Task: estimate the PET-OMAD-S+D3(BJ) (machine-learned potential) result for GaS (space group R3m) (+2.4% uniaxial strain along [0001]).
Answer: volume 21 Å³ per atom
As measured, unstrained GaS (P63/mmc) has a volume of 21.57 Å³/atom (diffraction).

Task: estimate the DFT-r2SCAN result for trigonal Ba$_3$Sn$_2$RuO$_9$ (space group P$\bar{3}$m1) (remark: doubtful).
Answer: density of states within about 0.4 eV of the Fermi energy 0.205 states/eV per atom and electron spin polarization in an energy window around E$_F$ -97.45 %

Task: estimate the PET-OMAD-S (machine-learned potential) result for trigonal Hf$_4$MoTa$_5$Si$_6$ (space group P3).
Answer: volume 16 Å³ per atom

Q: What does DFT-PBE give for Fe4Co (space group Fmmm) (+1% uniaxial strain along [010])?
A: The magnetic moment is 2.3 Bohr magnetons per atom.

Q: What does PET-OMAD-S (machine-learned potential) give for rhombohedral Si$_7$Ge$_3$Sn$_4$ (space group R3m)?
A: The volume is 24 Å³ per atom.

Q: What does PET-MAD-S 1.6 (machine-learned potential) give for orthorhombic PtSn$_4$ (space group Ccce)?
A: The volume is 24 Å³ per atom.
Experimentally, PtSn4 (Ccce) has a volume of 23.39 Å³/atom (diffraction).

Q: What does DFT-PBE give for monoclinic LuGa$_2$AlO$_6$ (space group Cm) (at a pressure of 3 GPa)?
A: The volume is 12 Å³ per atom.

Q: What does PET-MAD-S 1.6 (machine-learned potential) give for rhombohedral NaBiS$_2$ (space group R$\bar{3}$m) (+1.6% (0001) biaxial strain)?
A: The volume is 24 Å³ per atom.

Task: estimate the DFT-r2SCAN result for kagome LuMn$_6$Sn$_6$ (space group P6/mmm) (ISPIN = 1) (remark: doubtful).
Answer: density of states within about 0.4 eV of the Fermi energy 1.553 states/eV per atom

Q: What does PET-OMAD-S (machine-learned potential) give for trigonal LaAl$_2$N$_3$ (space group P$\bar{3}$m1)?
A: The volume is 11 Å³ per atom.

Q: What does PET-MAD-S 1.6 (machine-learned potential) give for trigonal Mg$_6$S$_2$Se$_3$Te (space group P3m1)?
A: The wavenumber of the lowest-lying optical phonon at the Brillouin zone centre (negative if imaginary) is 31.37 1/cm.

Q: What does DFT-r2SCAN give for orthorhombic Hf$_2$ZrTiO$_8$ (space group C222)?
A: The electron band mass is 0.97 mₑ.

Q: What does DFT-PBEsol give for CoAl3 (space group Pm-3m) (-3% uniaxial strain along [111]) (remark: doubtful)?
A: The average lateral strain is 0.831 %.

Q: What does PET-MAD-S 1.6 (machine-learned potential) give for corundum-type In$_2$O$_3$ (space group R$\bar{3}$c) (-2.4% (0001) biaxial strain)?
A: The volume is 12 Å³ per atom.
Experiment gives unstrained In2O3 (R-3c) a volume of 12.61 Å³/atom (diffraction).

Q: What does DFT-PBE give for rhombohedral MgCdS$_2$ (space group R$\bar{3}$m) (at a pressure of 8 GPa)?
A: The volume is 18 Å³ per atom.

Q: What does DFT-r2SCAN give for orthorhombic W$_2$MoO$_9$ (space group Cmmm) (-2.25% (001) biaxial strain)?
A: The a-axis length is 7.238 Å, the lattice parameter b is 12.51 Å, the length of lattice vector c is 3.814 Å, the calculated density is 5.842 g/cm3, the mean NN distance is 1.880 Å and the smallest first-neighbour distance of oxygen is 1.866 Å.

Q: What does DFT-PBEsol give for hexagonal Zr$_3$Al$_3$C$_5$ (space group P6$_3$/mmc) (at a pressure of 1.5 GPa)?
A: The calculated bandgap is 0.0 eV.
In experiments on Zr3Al3C5 (P63/mmc) at ambient pressure, the band gap is 0 eV (metallic, no gap).

Task: estimate the HSE06+D3(BJ) result for InGa3TeSe3 (space group P3m1) (at 1.5 GPa).
Answer: calculated direct band gap 0.604 eV

Q: What does DFT-r2SCAN give for tetragonal CdMg$_4$O$_5$ (space group I$\bar{4}$m2) (+0.8% (001) biaxial strain)?
A: The volume is 13 Å³ per atom.

Task: estimate the DFT (LDA) result for tetragonal BaTiO$_3$ (space group P4mm) (+1.5% (100) biaxial strain).
Answer: volume 13 Å³ per atom
Experiment gives unstrained BaTiO3 (P4mm) a volume of 12.86 Å³/atom (diffraction).

Q: What does DFT-PBE give for rhombohedral Hf$_4$ZrC$_5$ (space group R$\bar{3}$m) (-1% (0001) biaxial strain)?
A: The a-axis length is 3.262 Å, the length of lattice vector c is 40.57 Å, the calculated density is 11.53 g/cm3, the mean NN distance is 2.316 Å, the smallest first-neighbour distance of carbon is 2.312 Å and the distance from C to its farthest first-shell neighbor is 2.335 Å.

Q: What does DFT-PBE give for tetragonal Li$_3$SeS$_2$ (space group P4/mmm) (at a pressure of 15 GPa)?
A: The a-axis length is 2.769 Å, the length of lattice vector c is 10.13 Å, the calculated density is 3.504 g/cm3, the mean NN distance is 2.535 Å, the smallest first-neighbour distance of selenium is 2.730 Å and the distance from Se to its farthest first-shell neighbor is 2.769 Å.

Q: What does DFT-PBEsol give for monoclinic Co$_2$SSb$_2$O (space group Pm) (+1.5% (010) biaxial strain) (remark: doubtful)?
A: The density of states within about 0.2 eV of the Fermi energy is 0.273 states/eV per atom.

Task: estimate the MACE-MPA-0 (machine-learned potential) result for tetragonal La$_2$CoCuSb$_4$ (space group P$\bar{4}$m2).
Answer: volume 25 Å³ per atom